First-principles data

When BeHgS2 (space group R3m) (uniaxially strained by +3.6% along [0001]) is calculated with HSE06@PBE, the calculated lowest direct band-gap energy E_dir is 1.470 eV. When potassium fluoride (space group Fm-3m) ((001) in-plane biaxial strain of +2%, no out-of-plane cell relaxation) is calculated with GW (G0W0@LDA), the calculated lowest direct band-gap energy E_dir is 9.960 eV. As measured, unstrained KF (Fm-3m) has a band gap of 10.8 eV. We ran GW (G0W0@PBEsol) on zinc blende Si0.5Ge0.5 (space group F-43m) ((001) plane strained biaxially by +0.5%) and found that its calculated lowest direct band-gap energy E_dir is 2.444 eV. When antifluorite dilithium selenide is calculated with r²SCAN, the calculated lowest direct band-gap energy E_dir is 4.089 eV.